Calculated properties

BaIr2O6 (P-31m) | r²SCAN | lattice constant a 5.343 Å | lattice constant c 5.525 Å | density 7.509 g/cm³ | mean distance to the nearest neighbour 2.046 Å
LiTiNO (Pmmn, No. 59) | GGA-PBEsol | lattice constant a 2.948 Å | lattice constant b 4.049 Å | lattice constant c 6.011 Å | density 3.925 g/cm³ | mean distance to the nearest neighbour 2.009 Å
Ca2AsPS6 (R3, No. 146), ε_biax = -1% in the (0001) plane | HSE06+D3 | lattice constant a 6.501 Å | lattice constant c 20.23 Å | density 2.546 g/cm³ | mean distance to the nearest neighbour 2.233 Å | shortest distance from Ca to its first shell of neighbours 2.812 Å | longest distance from Ca to its first shell of neighbours 2.900 Å
DyMn2Si2 (I4/mmm, No. 139) | GGA-PBEsol | lattice constant a 3.852 Å | lattice constant c 10.14 Å | density 7.252 g/cm³ | mean distance to the nearest neighbour 2.461 Å [experiment: a = 3.923, c = 10.453 Å (ThCr2Si2 type, powder, X-ray diffraction)]
Ti4AlC2S (P-6m2, No. 187) | r²SCAN | lattice constant a 3.129 Å | lattice constant c 12.45 Å | density 4.319 g/cm³ | mean distance to the nearest neighbour 2.268 Å
Ir5Ni (P4/mmm, No. 123), ε_biax = +1% in the (110) plane | r²SCAN | lattice constant a 2.712 Å | lattice constant c 11.24 Å | density 20.49 g/cm³ | mean distance to the nearest neighbour 2.645 Å | shortest distance from Ni to its first shell of neighbours 2.590 Å | longest distance from Ni to its first shell of neighbours 2.712 Å
ZnHfN2 (P3m1, No. 156) | r²SCAN | lattice constant a 3.239 Å | lattice constant c 5.280 Å | density 9.411 g/cm³ | mean distance to the nearest neighbour 2.029 Å | shortest distance from Zn to another atom 1.934 Å
GaAlSb2 (R3m, No. 160), ε_biax = -1.2% in the (0001) plane | r²SCAN | lattice constant a 4.305 Å | lattice constant c 21.45 Å | density 4.922 g/cm³ | mean distance to the nearest neighbour 2.647 Å | shortest distance from Ga to its first shell of neighbours 2.645 Å | longest distance from Ga to its first shell of neighbours 2.656 Å
LiO (P42/mnm, No. 136), 12 GPa | r²SCAN | lattice constant a 4.185 Å | lattice constant c 3.561 Å | density 2.443 g/cm³ | mean distance to the nearest neighbour 1.677 Å | shortest distance from O to its first shell of neighbours 1.509 Å | longest distance from O to its first shell of neighbours 1.509 Å [experiment: LiO (P63/mmc) at ambient pressure: density 2.3 g/cm³]
Al3NPAs (Imm2, No. 44) | r²SCAN | lattice constant a 3.677 Å | lattice constant b 3.680 Å | lattice constant c 15.13 Å | density 3.256 g/cm³ | mean distance to the nearest neighbour 2.184 Å | shortest distance from N to its first shell of neighbours 2.025 Å
PdCo8 (I4/mmm, No. 139), ε_biax = +1% in the (001) plane | r²SCAN | lattice constant a 7.663 Å | lattice constant c 3.503 Å | density 9.330 g/cm³ | mean distance to the nearest neighbour 2.463 Å | shortest distance from Pd to its first shell of neighbours 2.565 Å | longest distance from Pd to its first shell of neighbours 2.590 Å
RbAgS (P-6m2) | r²SCAN | lattice constant a 4.373 Å | lattice constant c 4.912 Å | density 4.601 g/cm³ | mean distance to the nearest neighbour 2.857 Å
BaAgAuF6 (C2, No. 5) | r²SCAN | lattice constant a 8.050 Å | lattice constant b 5.783 Å | lattice constant c 7.742 Å | density 5.940 g/cm³ | mean distance to the nearest neighbour 2.092 Å | β of the conventional cell 120.4 °
La2CuZnSi2 (Amm2) | r²SCAN | lattice constant a 8.677 Å | lattice constant b 4.198 Å | lattice constant c 7.272 Å | density 5.804 g/cm³ | mean distance to the nearest neighbour 2.681 Å | mean distance from Zn to its 3 nearest neighbours 2.424 Å
Sr2AlNbO6 (I4/m) | GGA-PBEsol | lattice constant a 5.491 Å | lattice constant c 7.773 Å | density 5.542 g/cm³ | mean distance to the nearest neighbour 2.073 Å
CoNiP (P4/nmm, No. 129) | r²SCAN | lattice constant a 3.449 Å | lattice constant c 5.520 Å | density 7.514 g/cm³ | mean distance to the nearest neighbour 2.152 Å | mean distance from P to its 5 nearest neighbours 2.180 Å
NbWRu6Si4 (I4/mmm), +1% uniaxial strain along [001] | GGA-PBEsol | lattice constant a 4.065 Å | lattice constant c 19.17 Å | density 10.44 g/cm³ | mean distance to the nearest neighbour 2.524 Å | shortest distance from Nb to its first shell of neighbours 2.774 Å | longest distance from Nb to its first shell of neighbours 3.269 Å
Ca4Au2AsP (P2/m, No. 10) | r²SCAN | lattice constant a 7.122 Å | lattice constant b 4.332 Å | lattice constant c 7.505 Å | density 5.056 g/cm³ | mean distance to the nearest neighbour 2.934 Å | β of the conventional cell 110.6 °
MgTiF6 (C2/m, No. 12) | r²SCAN | lattice constant a 9.220 Å | lattice constant b 5.437 Å | lattice constant c 5.320 Å | density 2.838 g/cm³ | mean distance to the nearest neighbour 1.882 Å | β of the conventional cell 125.2 °
Ba2LaNbO6 (R-3, No. 148) | HSE06 | lattice constant a 6.137 Å | lattice constant c 14.77 Å | density 6.231 g/cm³ | mean distance to the nearest neighbour 2.176 Å
GaB2As3 (Imm2, No. 44) | r²SCAN | lattice constant a 3.560 Å | lattice constant b 10.74 Å | lattice constant c 5.128 Å | density 5.353 g/cm³ | mean distance to the nearest neighbour 2.136 Å
SiO2 (R32, No. 155), 10 GPa | HSE06 | lattice constant a 7.339 Å | lattice constant c 7.911 Å | density 2.434 g/cm³ | mean distance to the nearest neighbour 1.592 Å | shortest distance from O to its first shell of neighbours 1.587 Å | longest distance from O to its first shell of neighbours 1.602 Å [experiment: SiO2 (amorphous, fused quartz glass) at ambient pressure: density 2.2 g/cm³ (293 K)]
MnGe (P213, No. 198), 15 GPa | r²SCAN | lattice constant a 4.619 Å | density 8.601 g/cm³ | mean distance to the nearest neighbour 2.362 Å | shortest distance from Ge to its first shell of neighbours 2.362 Å | longest distance from Ge to its first shell of neighbours 2.858 Å | change in volume -10.92 % [experiment: MnGe (B20 (FeSi type), P213) at ambient pressure: a = 4.795 Å (X-ray powder diffraction)]
MnGa4 (Im-3m) | r²SCAN | lattice constant a 5.572 Å | density 6.410 g/cm³ | mean distance to the nearest neighbour 2.413 Å [experiment: a = 5.596 Å (cubic PtHg4 type, 300 K, powder X-ray diffraction)]
Cr3Si-type Nb3Pt | r²SCAN | lattice constant a 5.169 Å | density 11.40 g/cm³ | mean distance to the nearest neighbour 2.661 Å | mean distance from Pt to its 12 nearest neighbours 2.889 Å [experiment: a = 5.15 Å (experimental value quoted from earlier compilations), density 11.5 g/cm³]
AlIn3SnO8 (Cm, No. 8) | r²SCAN (remark: doubtful: two programs disagree under PBEsol) | lattice constant a 12.98 Å
Al4PAs3 (P-4m2, No. 115), ε_biax = +1% in the (001) plane | r²SCAN | lattice constant a 4.018 Å | lattice constant c 11.13 Å | density 3.360 g/cm³ | mean distance to the nearest neighbour 2.437 Å | shortest distance from As to its first shell of neighbours 2.457 Å | longest distance from As to its first shell of neighbours 2.459 Å
MgAgCl3 (R-3, No. 148) | r²SCAN | lattice constant a 6.522 Å | lattice constant c 18.18 Å | density 3.549 g/cm³ | mean distance to the nearest neighbour 2.527 Å
AuGaTe2 (P1, No. 1) | GGA-PBEsol | lattice constant a 4.345 Å | lattice constant b 7.289 Å | lattice constant c 8.121 Å | density 7.774 g/cm³ | mean distance to the nearest neighbour 2.589 Å | mean distance from Au to its 4 nearest neighbours 2.675 Å
Zn2SSe (I-42d, No. 122), ε_biax = +1% in the (110) plane | HSE06 | lattice constant a 5.572 Å | lattice constant c 11.22 Å | density 4.609 g/cm³ | mean distance to the nearest neighbour 2.390 Å | shortest distance from Zn to its first shell of neighbours 2.365 Å | longest distance from Zn to its first shell of neighbours 2.477 Å
LaBiAl2O6 (Imm2), -1.5% uniaxial strain along [100] | HSE06 | lattice constant a 5.285 Å | lattice constant b 7.564 Å | lattice constant c 5.418 Å | density 7.633 g/cm³ | mean distance to the nearest neighbour 1.975 Å | shortest distance from Bi to its first shell of neighbours 2.346 Å
Ga2S3 (Imm2), +0.5% biaxial strain in the (001) plane | r²SCAN | lattice constant a 3.692 Å | lattice constant b 11.18 Å | lattice constant c 5.326 Å | density 3.559 g/cm³ | mean distance to the nearest neighbour 2.250 Å | shortest distance from S to its first shell of neighbours 2.204 Å [experiment: unstrained Ga2S3 (monoclinic, Cc): density 3.7 g/cm³ (298 K)]